rhombohedral AgIn₅Hf₂(BO₃)₈ in R3̄ by DD-r2SCANH with spin-orbit coupling => theoretical band gap 4.54 eV
orthorhombic NaBaLaSiO₅ in Ima2 by HSE06 => theoretical band gap 5.64 eV
LiSi3As3 in P63/m by HSE06 => theoretical band gap 1.70 eV
orthorhombic AgFeSe₂ in Ibam by r²SCAN => theoretical band gap 0.77 eV; vs experimental value: AgFeSe2 (phase not stated): band gap 0.23 eV
monoclinic AgZn₆AlTe₂S₆ in Cm by HSE06 => theoretical band gap 2.03 eV
Si7O4N2 in P21 by r²SCAN => theoretical band gap 1.95 eV
tetragonal Zn₁₅Co₁₆TiS₃₂ in P4̄ by HSE06 => theoretical band gap 1.52 eV
SrCaCdF6 in P-6 by r²SCAN => theoretical band gap 5.93 eV
cubic Sr₂BiAlO₆ in Fm3̄m by HSE06 => theoretical band gap 1.89 eV
monoclinic InAlCl₄ in P2₁/c by HSE06 => theoretical band gap 4.97 eV
monoclinic BiWSbO₆ in C2 by HSE06 => theoretical band gap 3.08 eV
Co2GeO6 in P42/mnm by r²SCAN => theoretical band gap 0.00 eV
monoclinic Sr₂HfZrS₆ in P2₁/c by HSE06 => theoretical band gap 2.15 eV
orthorhombic Cs₂CuVSe₄ in Fddd, start: r²SCAN by GW (G0W0 from r2SCAN) => theoretical band gap 2.08 eV
Cu8Mo3O16(SO4) in Pm by HSE06 => theoretical band gap 3.23 eV
TiFe2Ni8Ga4Ge in P4/mmm by r²SCAN => theoretical band gap 0.00 eV
triclinic Ge₆Si₆PoS₂₃ in P1 by r2SCANh => theoretical band gap 2.50 eV
triclinic YBiAlRhO₆ in P1̄ by DD-r2SCANH with spin-orbit coupling => theoretical band gap 3.30 eV
monoclinic TmCuW₂O₈ in P2/c by HSE06 (remark: 4f levels left out) => theoretical band gap 2.40 eV
Mg4VO5 in I4/m by HSE06 => theoretical band gap 3.25 eV
hexagonal LiV₃N₄ in P6₃/mmc by r²SCAN => theoretical band gap 0.00 eV
Mg3Hf6N8 in P-3m1 by r²SCAN => theoretical band gap 0.00 eV
monoclinic TlMg₃In₅Te₁₂ in C2 by HSE06 => theoretical band gap 1.65 eV
cubic In₃AlP₄ in P4̄3m by HSE06 => theoretical band gap 2.02 eV; vs experimental value: In3AlP4 (alloy, P63mc): band gap 2.05 eV (nanostructure, 300 K, cathodoluminescence)
orthorhombic Cs₅RbPtTe₂ in Pnma by HSE06 => theoretical band gap 2.72 eV
tetragonal Cs₁₀As₂S₃ in P4/mmm by HSE06+D3 => theoretical band gap 0.69 eV
Th3O4Te2 in I4/mmm by HSE06 => theoretical band gap 1.57 eV
tetragonal CsPd₂Si₂ in I4/mmm by r²SCAN => theoretical band gap 0.00 eV
monoclinic Li₂Cr₂O₇ in C2/c by HSE06 => theoretical band gap 3.81 eV
monoclinic Rb₃W₂O₈ in C2/c by HSE06 => theoretical band gap 2.85 eV
MoGa6Al7Sb6As7N in R3 by HSE06 => theoretical band gap 0.77 eV
triclinic ZrCl₂ in P1̄ by HSE06 => theoretical band gap 0.97 eV